Simulation summary

- cubic Ba2IrO6Sr (#225): PBE (remark: not the ground state) net spin moment 0.3 Bohr magnetons per atom
- orthorhombic NbS4Sb (#65): PBEsol density of states within about 0.2 eV of the Fermi energy 0.301 states/eV per atom
- orthorhombic AlLiO6Zr2 (#25): SevenNet-l3i5 (machine-learned potential) cell volume per atom 13 Å^3/atom
- monoclinic Mo3N4Ta (#10), +1.5% [001] uniaxial strain: PBE cell volume per atom 10 Å^3/atom
- trigonal In2O3 (#152): HSE06@PBE calculated bandgap 1.5 eV [experimental value: In2O3 (cubic bixbyite, Ia-3): band gap 2.7 eV (single crystal, photoemission)]
- FeCoO4, sheet, +2% biaxial strain in its plane: RPBE density of states within about 0.2 eV of the Fermi energy 0.645 states/eV per atom, spin polarisation of the electronic states near the Fermi level -48.38 %, largest on-site spin moment 1.892 μ_B
- tetragonal C3GePb4 (#115), (001) plane strained biaxially by +1%: r²SCAN strain perpendicular to the (001) plane -1.119 %
- cubic double perovskite CrO6ReSr2, (111) plane strained biaxially by -1.5%: CHGNet 0.3.0 (machine-learned potential) E_strain 3.780 meV atom⁻¹, avg. in-plane stress (+ = tension) -3.212 GPa
- orthorhombic Na3Sb (#25), +2.4% [010] uniaxial strain: PBEsol E_strain 1.679 meV atom⁻¹, axial stress under uniaxial loading (tensile positive) 0.857 GPa
- Heusler Ni2MnSb (Fm-3m): PET-OMat-S (machine-learned potential) lowest Γ-point phonon frequency excluding acoustic modes (imaginary reported as negative) 124.4 cm⁻¹
- trigonal Ga4GeTe7 (#164): rVV10 cell volume per atom 28 Å^3/atom
- trigonal Ge2Te5Y2 (#164), (0001) plane strained biaxially by +0.75%: LDA cell volume per atom 30 Å^3/atom
- Pt4AgZnIn2 (P4/mmm): PET-OMat-S (machine-learned potential) E_form -0.4 eV/atom
- monoclinic ordered W0.5Mo0.5Te2 (#12), -0.75% [010] uniaxial strain: rev-vdW-DF2 cell volume per atom 25 Å^3/atom
- MgSiO3 (C2/m), +1.5% uniaxial strain along [010]: PBE cell volume per atom 10 Å^3/atom [experimental value: unstrained MgSiO3 (Pbca): volume 10.42 Å³/atom (diffraction)]
- Pt2CuAl6 (I4/mmm), +1.5% biaxial strain in the (001) plane: PBE strain perpendicular to the (001) plane -1.585 %
- PbTiO3 (Amm2): PBE density 7.706 g/cc, mean nearest-neighbour distance 1.981 Å, lattice parameter a 3.907 Å, cell parameter along the b axis 5.699 Å, c 5.867 Å, ⟨dNN⟩ (Ti site, 6-fold coordination) 2.033 Å [experimental value: PbTiO3 (P4mm): density 7.9 g/cm³ (single crystal)]
- BaPbSn2O6 (Pmm2), +1% biaxial strain in the (100) plane: PBE E_strain 1.985 meV atom⁻¹, avg. in-plane stress (+ = tension) 2.375 GPa
- trigonal In2O7Rb2V2 (#162): PBE+U net spin moment 0.3 Bohr magnetons per atom
- trigonal PtSSe (#156): PBE+D3(BJ) cell volume per atom 20 Å^3/atom
- monoclinic GeS2Se2Si (#5), uniaxial [001] strain of +1%, laterally clamped: mBJ calculated lowest direct band-gap energy E_dir 2.419 eV
- Se2Sn, atomically thin sheet: PBE ionisation energy 6.1 eV
- t-Te, (0001) plane strained biaxially by +1%: PET-MAD-S 1.6 (machine-learned potential) lowest Γ-point phonon frequency excluding acoustic modes (imaginary reported as negative) 83.92 cm⁻¹
- trigonal LiO2Sb (#156), pressurized to 2 GPa: r²SCAN+rVV10 (remark: doubtful: it relaxed to a cell whose proportions differ from the given one's by over 8%) calculated lowest direct band-gap energy E_dir 2.369 eV
- monoclinic In4Ni5Sn (#8): r²SCAN E_form 0.0 eV/atom
- O2Ti-B, uniaxial [010] strain of -3%, laterally clamped: r²SCAN electron band mass 1.96 mₑ [experimental value: unstrained O2Ti (anatase, I41/amd): electron mass 1 m_e (smallest effective mass, slightly oxygen-deficient)]
- NiAuSn8 (C222): MACE-MPA-0 (machine-learned potential) cell volume per atom 25 Å^3/atom
- trigonal GeSSe3Sn (#156): PBE+D3(BJ) B0 37 GPa
- orthorhombic PbSSeSn (#38), +0.8% [100] uniaxial strain: rev-vdW-DF2 cell volume per atom 27 Å^3/atom
- CaCuOTe (Pmmm): MACE-MPA-0 (machine-learned potential) E_form -0.8 eV/atom
- ThCr2Si2-type As2LaPd2, (001) plane strained biaxially by +1%: PET-OMAD-S (machine-learned potential) (remark: without LO-TO splitting) highest Γ-point phonon frequency 242 cm⁻¹
- monoclinic Li3Os4Si3 (#12): PBEsol (remark: doubtful) E_form 0.0 eV/atom